Q: What does PBE give for trigonal Ti$_{3}$Ta$_{3}$Al$_{2}$C$_{4}$ [P3m1] (+1% (10$\bar{1}$0) biaxial strain)?
A: The mean atomic volume is 13 Å³/atom.

Q: What does EAM (force field) give for CoNi2Cu2 [R3m] (-1% biaxial strain in the (0001) plane)?
A: The mean atomic volume is 11 Å³/atom.

Task: estimate the MACE-MPA-0 (machine-learned potential) result for trigonal Ta$_{2}$VN$_{3}$ [P3].
Answer: mean atomic volume 11 Å³/atom

Task: estimate the PBEsol result for tetragonal NaAgO [I4/mmm].
Answer: mean atomic volume 17 Å³/atom
In the lab, it shows a volume of 17.43 Å³/atom (diffraction).

Task: estimate the PBE result for bcc Ru.
Answer: mean atomic volume 14 Å³/atom
Measurements on Ru (P63/mmc) find a volume of 13.57 Å³/atom (diffraction).

Q: What does SevenNet-l3i5 (machine-learned potential) give for rhombohedral InAlS$_{3}$ [R32]?
A: The mean atomic volume is 20 Å³/atom.

Q: What does PBEsol give for eta2-AlCu?
A: The mean atomic volume is 14 Å³/atom.
Experimentally, AlCu (C2/m) has a volume of 14.03 Å³/atom (diffraction).

Task: estimate the PBE+U result for hexagonal Ba$_{3}$Re$_{2}$NiO$_{9}$ [P6$_{3}$/mmc].
Answer: mean atomic volume 14 Å³/atom

Q: What does SevenNet-0 (machine-learned potential) give for TaW3C2 [P63/mmc]?
A: The mean atomic volume is 13 Å³/atom.

Q: What does PBE give for tetragonal RbCl$_{3}$ [I4/mmm]?
A: The mean atomic volume is 30 Å³/atom.

Q: What does PET-OMat-S (machine-learned potential) give for hexagonal WZrRuN$_{3}$ [P$\bar{6}$]?
A: The mean atomic volume is 12 Å³/atom.

Task: estimate the PBE result for TiTaRu2 [P2/m].
Answer: mean atomic volume 16 Å³/atom